DFT results

crystal  symmetry  system  functional  remark  result  experimental value
MnCoAlSi  F-43m  -0.75% uniaxial strain along [111]  optB88-vdW  -  volume 11.2 Å³/atom  -
orthorhombic CsB3C5  Amm2, no. 38  -  PBEsol  -  lattice constant a 6.048 Å; lattice constant b 4.909 Å; lattice constant c 9.537 Å; density 2.643 g/cm³; mean distance to the nearest neighbour 1.658 Å  -
rhombohedral TaVMoC2  R3m, no. 160  +4.5% [1-100] uniaxial strain, lateral dimensions fixed  PET-OMat-S (machine-learned potential)  -  energy relative to the unstrained cell 29.23 meV/atom; uniaxial stress, positive in tension 17.10 GPa  -
cubic perovskite PbSnO3  Pm-3m  -  LAK  -  volume 13.8 Å³/atom  PbSnO3 (Fd-3m): volume = 15.39 Å³/atom (diffraction)
fluorite-type AuGa2  -  -  optB86b-vdW  -  elastic constant C44 21.14 GPa; Poisson's ratio (Hill average) 0.403; longitudinal speed of sound in a polycrystal 3.180 km/s; transverse speed of sound in a polycrystal 1.280 km/s; elastic Debye temperature 160.8 K  Debye temperature = 192 K (CaF2 type, calorimetric, from 1.4-4.2 K heat capacity, low-temperature calorimetry)
Pb3ZrTi2O9  P4mm  +2% biaxial strain in the (001) plane  SevenNet-l3i5 (machine-learned potential)  doubtful: it relaxed to a cell whose proportions differ from the given one's by over 8%  volume 14.1 Å³/atom  -
trigonal ordered ZnSe0.5Te0.5  P3m1, no. 156  under 6 GPa  MACE-MPA-0 (machine-learned potential)  -  lowest optical phonon at the zone centre (negative if imaginary) 40.57 cm⁻¹  -
cubic CrTe2  Pa-3, no. 205  ferromagnetic (001) planes stacked antiferromagnetically  revPBE  -  density of states within about 0.4 eV of the Fermi level 0.609 states/eV per atom; largest spin moment on one atom 2.700 μB  -
hexagonal ordered W0.5Mo0.5Te2  P-6m2, no. 187  -  optB88-vdW  doubtful  electron effective mass 0.53 m_e  -
rhombohedral Mg2HfSiO6  R3, no. 146  -  PET-OMat-S (machine-learned potential)  -  volume 10.3 Å³/atom  -
rhombohedral GeSb2S4  R3m, no. 160  -1.5% (0001) biaxial strain  rev-vdW-DF2  -  volume 22.9 Å³/atom  -
B1 NaF  -  under 8 GPa  HSEsol  -  calculated smallest direct gap 9.280 eV  NaF (Fm-3m) at ambient pressure: band gap = 11.0 eV
LiAsF6  R-3  -  PBEsol  -  density 3.400 g/cm³; mean distance to the nearest neighbour 1.793 Å; lattice constant a 5.021 Å; lattice constant c 13.14 Å; mean distance from the As site to its 6 nearest neighbours 1.759 Å  a = 5.016, c = 13.028 Å (powder XRD)
monoclinic ordered Hf0.5Zr0.25Ti0.25S2  P2/m, no. 10  -1% (001) biaxial strain  SevenNet-0+D3(BJ) (machine-learned potential)  -  volume 20.4 Å³/atom  -
monoclinic Zr3PtSi4  Pm, no. 6  -  r2SCAN  -  calculated band gap 0.00 eV  -
trigonal PbSi2C3  P3m1, no. 156  -  HSE06@PBE  -  calculated smallest direct gap 2.135 eV  -
trigonal ordered In0.75Ga0.25Se0.75S0.25  P3m1, no. 156  -1.5% (0001) biaxial strain  PET-OMat-S+D3(BJ) (machine-learned potential)  without LO-TO splitting  highest zone-center phonon 281 cm-1  -
InCr2FeO4Cl4  -  atomically thin sheet  PBEsol  not the ground state  magnetic moment 0.88 μB/atom  -
TaNbN2  Imm2  +1% uniaxial strain along [001]  PBE  doubtful  density of states within about 0.2 eV of the Fermi level 0.064 states/eV per atom  -
monoclinic Ta2Nb2V3N7  C2/m, no. 12  +2.4% (001) biaxial strain  PBEsol  -  volume 9.9 Å³/atom  -
hexagonal TaW3C2  P63/mmc, no. 194  -0.75% (10-10) biaxial strain  PBEsol  -  strain normal to the (10-10) plane 0.799 %  -
monoclinic Li2MnO2F  Cc, no. 9  -  PBEsol  doubtful: the gap is so narrow that the bands may be inverted  electron effective mass 0.59 m_e  -
orthorhombic TiNbCu6  Pmm2, no. 25  -  PET-OMAD-S (machine-learned potential)  -  volume 12.7 Å³/atom  -
hexagonal AgZn3  P-6m2, no. 187  +2.4% (0001) biaxial strain  optB88-vdW  -  calculated band gap 0.00 eV  unstrained Ag0.25Zn0.75 (alloy, P63/mmc): band gap = 0 eV (a metal, no gap)